Calculated properties

Q: What does GGA-PBE give for Cu2InScO4 [C2/m]?
A: The formation enthalpy is -1.71 eV per atom.

Task: estimate the PET-OMAD-S (machine-learned potential) result for Sn3Si5C4Ge4 [P3m1].
Answer: formation enthalpy 0.46 eV per atom

Q: What does GGA-PBE give for HfTiO4 [P-421m]?
A: The formation enthalpy is -3.27 eV per atom.
Experimentally, HfTiO4 (orthorhombic alpha-PbO2 type, disordered, Pbcn) has a formation enthalpy of -2034 kJ/mol (powder, 298 K, oxide-melt solution calorimetry with tabulated oxide enthalpies).

Q: What does GGA-PBE give for Mg2Cd3S4Se [R3m]?
A: The formation enthalpy is -0.93 eV per atom.

Q: What does MACE-MPA-0 (machine-learned potential) give for anti-ThCr2Si2-type Gd2BiO2?
A: The formation enthalpy is -2.75 eV per atom.

Q: What does GGA-PBEsol give for ScBN2 [R3m]?
A: The formation enthalpy is -0.77 eV per atom.

Q: What does MACE-MPA-0 (machine-learned potential) give for SnCSi6 [R3m]?
A: The formation enthalpy is 0.23 eV per atom.

Q: What does LDA give for InB5P2Sb4 [P3m1] (remark: doubtful: it includes the strain energy of another functional's geometry)?
A: The formation enthalpy is 0.26 eV per atom.

Task: estimate the PET-OMAD-S (machine-learned potential) result for Ge5Sn7 [Pmm2].
Answer: formation enthalpy 0.04 eV per atom

Q: What does GGA-PBEsol give for Ta3WSi8 [Immm] (remark: doubtful: it includes the strain energy of another functional's geometry)?
A: The formation enthalpy is -0.49 eV per atom.

Q: What does AM05 give for Sn4HfGe3 [P3m1] (remark: doubtful: it includes the strain energy of another functional's geometry)?
A: The formation enthalpy is 0.28 eV per atom.

Task: estimate the AM05 result for Mg4GeSiO8 [P3m1].
Answer: formation enthalpy -2.51 eV per atom

Task: estimate the r²SCAN result for Sr2RuO2S2 [Imm2].
Answer: formation enthalpy -1.75 eV per atom

Q: What does r²SCAN+D3(BJ)+SOC give for Sn3S2Se4 [P-3m1] (remark: doubtful: it includes the strain energy of another functional's geometry)?
A: The formation enthalpy is -0.47 eV per atom.

Task: estimate the GGA-PBEsol result for Hf4CN2 [Cccm].
Answer: formation enthalpy -1.43 eV per atom

Task: estimate the LDA result for ordered Zr1.5Ti0.5N [Imma] (Ima2-ordered).
Answer: formation enthalpy -1.67 eV per atom

Q: What does LDA give for TiV3Co4Si4 [Pm] (remark: doubtful: it includes the strain energy of another functional's geometry)?
A: The formation enthalpy is -0.68 eV per atom.

Task: estimate the GGA-PBEsol result for ordered ZnSe0.25Te0.75 [P-4m2].
Answer: formation enthalpy -0.45 eV per atom

Q: What does LDA give for HfTaGe2 [P4/mmm]?
A: The formation enthalpy is -0.31 eV per atom.

Q: What does PET-MAD-S 1.6 (machine-learned potential) give for Sn4SSeTe6 [Pm] (remark: doubtful: it includes the strain energy of another functional's geometry)?
A: The formation enthalpy is -0.16 eV per atom.

Q: What does GGA-PBE give for CaMn2Pb2 [I4/mmm] (ferromagnetic order)?
A: The formation enthalpy is 0.16 eV per atom.

Q: What does r²SCAN give for Cr3Ge [Cmmm] (remark: doubtful: it includes the strain energy of another functional's geometry)?
A: The formation enthalpy is 0.43 eV per atom.

Task: estimate the LDA result for Ge3N4 [P31c] (remark: doubtful: it includes the strain energy of another functional's geometry).
Answer: formation enthalpy -0.33 eV per atom
In experiments on Ge3N4 (phase not stated), the formation enthalpy is -65.3 kJ/mol, or -0.0967 eV/atom (298 K).

Task: estimate the GGA-PBEsol result for antiperovskite Ti3InN.
Answer: formation enthalpy -1.00 eV per atom

Q: What does GGA-PBEsol give for SnGeSi2O8 [P321] (ordered P321 structure with 0% unlike-atom pairs)?
A: The formation enthalpy is -2.17 eV per atom.

Q: What does SevenNet-l3i5 (machine-learned potential) give for CuBiH4 [Cmmm] (remark: doubtful: it relaxed to a cell whose proportions differ from the given one's by over 8%)?
A: The formation enthalpy is 0.40 eV per atom.

Q: What does rev-vdW-DF2 give for InBN2 [P-6m2]?
A: The formation enthalpy is 0.97 eV per atom.

Task: estimate the GGA-PBE result for La2Au4AgSn [R-3m].
Answer: formation enthalpy -0.66 eV per atom

Task: estimate the PET-OMat-S (machine-learned potential) result for SbB7N8 [P-6m2] (remark: doubtful: it includes the strain energy of another functional's geometry).
Answer: formation enthalpy 0.34 eV per atom

Q: What does SevenNet-0 (machine-learned potential) give for D019 V3Sn [P63/mmc]?
A: The formation enthalpy is -0.03 eV per atom.
In the lab, V3Sn (cubic, Pm-3n) shows a formation enthalpy of -66.9 kJ/mol (298 K).

Q: What does GGA-PBEsol give for CdBeH2F2 [Cmmm] (remark: doubtful: it includes the strain energy of another functional's geometry)?
A: The formation enthalpy is -1.17 eV per atom.

Q: What does GGA-PBEsol give for Pt8Ge3Si5 [Pm] (remark: doubtful: it includes the strain energy of another functional's geometry)?
A: The formation enthalpy is -0.65 eV per atom.